hybrid DFT (HSE06) run on InKSc2Te4 (space group P2/m, monoclinic) finished: computed band gap = 0.70 eV
r2SCAN with spin-orbit coupling run on CdO6Sb2 (space group P-31m, trigonal) finished: spin splitting at the valence edge in r2SCAN = 0.000 meV, Rashba coefficient of the valence edge in r2SCAN = 0.00 eV Å, spin splitting at the conduction edge in r2SCAN = 0.000 meV, Rashba coefficient of the conduction edge in r2SCAN = 0.00 eV Å, valley splitting of the valence edge in r2SCAN = 0.000 meV
DD-r2SCANH run on LiMg3O11P3 (space group Pnma, orthorhombic) finished: excess of the least direct gap over the band gap by DD-r2SCANH = 0.00 eV
a learned potential, harmonic, on a structure that the potential relaxed and DFT didn't run on BaC4CuRb (space group R3m, rhombohedral) finished: lowest optical phonon at Γ (negative if imaginary) by a learned potential = 49 cm⁻¹, highest phonon at Γ without the LO shift by a learned potential = 1942 cm⁻¹, lowest phonon among the waves that double the cell (negative if imaginary) by a learned potential = 5 cm⁻¹, most imaginary phonon (negative, or 0 if there is none) by a learned potential = 0 cm⁻¹, top of the phonon spectrum by a learned potential = 1942 cm⁻¹, mean phonon frequency by a learned potential = 363 cm⁻¹
r2SCAN+U run on Al2CoCrO6 (space group R3, rhombohedral) finished: formation energy = -2.56 eV per atom
DFT (r2SCAN) run on OsRuV2 (space group Fm-3m, cubic), treated as non-magnetic finished: shear modulus = 105 GPa, Young's modulus = 281 GPa
DFT-PBE run on CsRbCl2 (space group R-3m) finished: density = 2.94 g/cm³, energy above competing phases = 3 meV/atom, cohesive energy = 3.08 eV/atom
DFT-PBE run on UScCoIr5 (space group P4/mmm) finished: density = 17.36 g/cm³, energy above competing phases = 17 meV/atom, cohesive energy = 7.09 eV/atom, states at Fermi level = 0.84 per eV per atom
DFT-PBE run on NiCoGeO4 (space group Imma) finished: density = 5.81 g/cm³, energy above competing phases = 117 meV/atom, cohesive energy = 4.78 eV/atom
DFT (r2SCAN) run on Ge6PtY2 (space group Amm2, orthorhombic) finished: formation energy = -0.57 eV per atom
DFT (r2SCAN) run on B5MnW4 (space group Cmcm, orthorhombic) (remark: the magnetic order is undecided) finished: largest atomic moment = 2.33 μB, magnetisation = 0.27 T, size of the spin polarisation at Fermi level = 6 %, lead of parallel spins over the best other order = 0.0 meV per magnetic atom
DFT-PBE run on Ba3In2P4 (space group C2/c, monoclinic) finished: computed least direct gap = 1.19 eV
r2SCAN+U run on LiCrTcO4 (space group Cmc21) finished: density = 5.12 g/cm³, energy above competing phases = 12 meV/atom
r2SCAN+U run on F6FeTi (space group P-1, triclinic) finished: formation energy = -3.24 eV per atom
hybrid DFT (HSE06) run on H6K2Pd (space group Fm-3m, cubic) finished: computed band gap = 4.40 eV
DFT (r2SCAN) run on CaGa2 (space group I4_1/amd, tetragonal) finished: formation energy = -0.56 eV per atom [measured: CaGa2 (P63/mmc): formation enthalpy -116 kJ/mol (give or take 0.05, at 298 K, by liquid-gallium solution calorimetry)]
DFT (r2SCAN) run on iota-phase Ce7O12 finished: net magnetic moment = 0.21 μB per atom
HSEsol run on Al6Ba2S11 (space group P1, triclinic) finished: computed band gap = 3.66 eV
DFT (r2SCAN) run on B2CaRh2 (space group Fddd, orthorhombic) finished: bulk modulus = 162 GPa
DFT (r2SCAN) run on KBaTa2O6 (space group P4/mmm) finished: density = 7.96 g/cm³, energy above competing phases = 2 meV/atom, cohesive energy = 6.65 eV/atom, states at Fermi level = 0.18 per eV per atom
DFT (r2SCAN) run on Ca2Na2O5Th (space group C2/m, monoclinic) finished: electronic permittivity = 3.42, lowest optical vibration at Γ = 61 cm⁻¹, highest vibration at Γ, with the longitudinal shift = 630 cm⁻¹
DFT (r2SCAN) run on RhSiZn (space group Pnma, orthorhombic), treated as non-magnetic finished: formation energy = -0.50 eV per atom
DFT-PBE run on AsNaSn (space group P6_3mc, hexagonal) finished: density = 4.25 g/cm³, energy above competing phases = -27 meV/atom, cohesive energy = 2.74 eV/atom
DFT (r2SCAN) run on GaNaO2 (space group Pna2_1, orthorhombic) finished: net magnetic moment = 0.00 μB per atom